r²SCAN run on CaCu3O4 (Pm-3n) finished: spin polarisation of a current along its best direction = 0.0 %, largest altermagnetic splitting = 0.00 eV, mean altermagnetic splitting = 0.000 eV, lead of the best altermagnetic order over the best other = -15.0 meV per magnetic atom
r²SCAN run on Ca3MnN3 (P6_3/m) finished: formation energy = -1.02 eV/atom
r²SCAN run on LiMo4S8 (P-6m2) finished: formation energy = -0.95 eV/atom
the RPA on formation and cohesion (on PBEsol's orbitals) run on L12 TiPd3 finished: cohesive energy by the RPA = 4.43 eV per atom
HSE06 run on Cs2CaScI6 (P6_3/mmc) finished: calculated band gap = 1.14 eV
r²SCAN run on Ni5SnSi4 (Cmc2_1) finished: volume = 13.2 Å³/atom
r2SCAN+rVV10 run on potassium germanium triiodide (P2_1/m) finished: magnetic moment = 0.00 μB/atom
LDA run on LuOCl (P4/nmm), compare: structure finished: volume in LDA = 15.00 Å³ per atom, formation energy in LDA = -3.329 eV per atom [observed: LuOCl (R-3m): formation enthalpy = -981 kJ/mol, or -3.39 eV/atom (powder, 298 K, oxide melt drop solution calorimetry)]
r²SCAN run on PdBi (Pm-3m) finished: magnetic moment = 0.00 μB/atom
r²SCAN run on Mn8Al7Si9 (P4mm) finished: formation energy = -0.28 eV/atom
r2SCAN+D4 run on Si2NCl7 (P1) finished: volume = 29.1 Å³/atom
r²SCAN run on LaYbAl4 (F-43m) finished: shear modulus = 46.1 GPa, Young's modulus = 113 GPa